Simulation summary

| Compound | Symmetry | Case | Method | Remark | Result | experiment |
|---|---|---|---|---|---|---|
| BaMgCoGa2 | P4/mmm, No. 123 | - | MACE-MPA-0 (machine-learned potential) | - | elastic constant C44 23.95 GPa; Poisson's ratio (Voigt–Reuss–Hill average) 0.224; longitudinal wave velocity of the polycrystalline aggregate 4.505 km s⁻¹; S-wave velocity of the polycrystalline material 2.686 km s⁻¹; Debye temperature derived from elastic moduli 313.5 K | - |
| SrIrO3 | Cmcm | - | PBEsol | - | calculated bandgap 0.00 eV | SrIrO3 (Pnma): band gap 0 eV (a metal, no gap) |
| MoWB | P4/nbm, No. 125 | (2+2) SL | r2SCAN | - | DOS near EF (about ±0.4 eV) 0.551 states/eV per atom | - |
| MnCoFe2 | P4/mmm, No. 123 | (4+4) SL | PBEsol | - | total magnetic moment per atom 1.88 μB per atom | - |
| Ti3S | Cmcm, No. 63 | - | r2SCAN | - | DOS near EF (about ±0.4 eV) 0.738 states/eV per atom | - |
| FeNi2 | P-3m1, No. 164 | - | MACE-MPA-0 (machine-learned potential) | - | cell volume per atom 11.3 A^3/atom | - |
| MnFe2Si | Fm-3m | - | WC | doubtful: the average over energy may be far from the value at the Fermi level itself, and can even change the other way | spin polarization near the Fermi level 83.19 % | - |
| NiPtAu2Ag4 | Pc | 2 + 2 superlattice | PBEsol | - | heat of formation 0.04 eV atom⁻¹ | - |
| Hf2Zr2C2SeS | P-6m2, No. 187 | (1+1) SL | HSE06 | - | DOS near EF (about ±0.4 eV) 0.174 states/eV per atom | - |
| CeAuGe | P6_3mc, No. 186 | - | HSE06 | - | calculated bandgap 0.00 eV | - |
| CdI2-type vanadium ditelluride | - | - | BEEF-vdW | - | heat of formation -0.28 eV atom⁻¹ | - |
| Ti3Nb3Si2 | P2_1/m, No. 11 | (2+2) SL | PBEsol | - | heat of formation -0.38 eV atom⁻¹ | - |
| MgCdSc4O2 | R-3m, No. 166 | (2+2) SL | PBEsol | - | heat of formation -1.60 eV atom⁻¹ | - |
| chalcopyrite ZnSiP2 | I-42d | - | HSE06 | - | mh* (harmonic average over directions) 0.309 m0 | hole mass 0.4 m_e (300 K, Hall effect) |
| TiWRu6Al4 | Pmmm, No. 47 | (1+1) SL | PET-MAD-S 1.6 (machine-learned potential) | - | Hill-averaged shear modulus GH 107.8 GPa; Hill-averaged Young's modulus 274.9 GPa; Poisson's ratio (Voigt–Reuss–Hill average) 0.275; longitudinal wave velocity of the polycrystalline aggregate 6.048 km s⁻¹; S-wave velocity of the polycrystalline material 3.369 km s⁻¹; Debye temperature derived from elastic moduli 465.9 K | - |
| Hf2Zr4Pt3Rh3 | Pmmm | 1 + 1 superlattice | PET-MAD-S 1.6 (machine-learned potential) | - | Hill-averaged shear modulus GH 59.32 GPa; Hill-averaged Young's modulus 159.0 GPa; Poisson's ratio (Voigt–Reuss–Hill average) 0.340; longitudinal wave velocity of the polycrystalline aggregate 4.500 km s⁻¹; S-wave velocity of the polycrystalline material 2.215 km s⁻¹; Debye temperature derived from elastic moduli 280.0 K | - |
| Rh3Fe | P6_3/mmc, No. 194 | - | TM | - | calculated bandgap 0.00 eV | - |
| CoPdMnNi | P3m1, No. 156 | (3+3) SL | r2SCAN | doubtful | heat of formation 0.01 eV atom⁻¹ | - |
| VZnAl2 | I-4m2 | - | MS-PBEl | doubtful: it includes the strain energy of another functional's geometry | heat of formation -0.19 eV atom⁻¹ | - |
| HfNiCuAl | P-3m1, No. 164 | - | MGGAC | - | DOS near EF (about ±0.4 eV) 0.432 states/eV per atom | - |
| U2BiSbTe2 | P-4m2 | 1 + 1 superlattice | MACE-MPA-0 (machine-learned potential) | - | Hill-averaged shear modulus GH 31.91 GPa; Hill-averaged Young's modulus 81.02 GPa; maximum zone-centre vibrational frequency of the computational cell 122.0 cm^-1; Poisson's ratio (Voigt–Reuss–Hill average) 0.270 | - |
| CuNiO2 | Pmmm, No. 47 | (1+1) SL | MN15-L | - | DOS near EF (about ±0.4 eV) 0.455 states/eV per atom | - |
| ordered ZnSe0.5S0.5 | P4/nmm, No. 129 | (2+2) SL | v2-sregTM | - | DOS near EF (about ±0.4 eV) 0.228 states/eV per atom | - |
| Hf3GeN | Cmcm, No. 63 | - | PBEsol | - | DOS near EF (about ±0.4 eV) 0.400 states/eV per atom | - |